Simulation summary

r2SCAN+D3(BJ) predicts that Sr2H4SeS3 [Cm] (-2% uniaxial strain along [001]) has a volume per atom of 22.2 Å³/atom.

r²SCAN gives Ni2AuCu3 [#123] a volume per atom of 12.1 Å³/atom.

LDA gives Ti2AlC MAX phase a volume per atom of 13.3 Å³/atom.

optB88-vdW gives PbSe2 [#140] (+1.5% uniaxial strain along [100], other dimensions held) a min. optical phonon freq. at Γ (imag. as negative) of -26.06 1/cm.

PBEsol gives Ba4BiAsO8 [#65] (+0.75% uniaxial strain along [100]) a volume per atom of 16.5 Å³/atom.

HSE06 predicts that PtNiSi4 [R-3m] (remark: without LO-TO splitting) has a maximum zone-center phonon frequency (no LO-TO splitting) of 390 1/cm.

PBEsol predicts that NbRuCu4 [#216] has a bulk modulus K of 217 GPa.

PBEsol predicts that RbScTe2 [#166] has a calculated E_gap of 0.68 eV.

PBEsol gives Ge5SSe2Te2 [#107] a volume per atom of 23.2 Å³/atom.

PBEsol predicts that CuAgB2S2Se2 [C2] (+1.6% biaxial strain in the (010) plane, other dimensions held) has a low-frequency dielectric constant of 11.0.

PBEsol predicts that RbNaGa2Si2 [P4mm] (remark: doubtful) has a density of states within about 0.2 eV of the Fermi energy of 0.140 states/eV per atom.

PET-MAD-S 1.6 (machine-learned potential) gives ScPd2Sb [#139] a bulk modulus K of 113 GPa.

r²SCAN gives EuCuCoP2 [#119] a polycrystalline shear wave velocity of 2.651 km s⁻¹ and a Debye temperature from elastic constants of 352.5 K.

RPA@r2SCAN gives AlGa3N4 [#221] a ΔHf of -0.46 eV atom⁻¹.

r²SCAN predicts that HfMo2N [#129] (remark: without LO-TO splitting) has a maximum zone-center phonon frequency (no LO-TO splitting) of 583 1/cm.

OFR2 predicts that VRh3 [#221] (+1.5% uniaxial strain along [111]) has a volume per atom of 13.4 Å³/atom. Measurements on unstrained VRh3 (Pm-3m) find a volume of 13.55 Å³/atom (diffraction).

MS1 gives Au2Cu2SnSb [#107] a volume per atom of 17.9 Å³/atom.

MACE-MPA-0 (machine-learned potential) gives BeCd3Se2Te2 [#42] a bulk modulus K of 43 GPa.

r²SCAN predicts that B3PSb2 [#156] has a ΔHf of 0.20 eV atom⁻¹.

PBEsol gives BaRhIrAl2 [#119] a resistivity ρ at 300 K of 23.1 μΩ-cm.

GFN1-xTB (tight binding) gives Ga2Al2P3Sb [#156] (remark: without LO-TO splitting) a maximum zone-center phonon frequency (no LO-TO splitting) of 383 1/cm.

SevenNet-0 (machine-learned potential) predicts that Ca2BiIO6 [#146] has a shear modulus (VRH average) of 26.89 GPa, an E_VRH of 70.06 GPa, a C11 of 106.4 GPa, a C12 of 48.79 GPa, a C13 of 35.97 GPa and a C33 of 85.29 GPa.

PBEsol+D3(BJ) predicts that Hg3PI3 [#6] has a calculated E_gap of 0.74 eV.

ωB97X gives KRb3Pt2H4 [P-4m2] a calculated smallest valence-to-conduction band gap at the same k-point of 6.848 eV.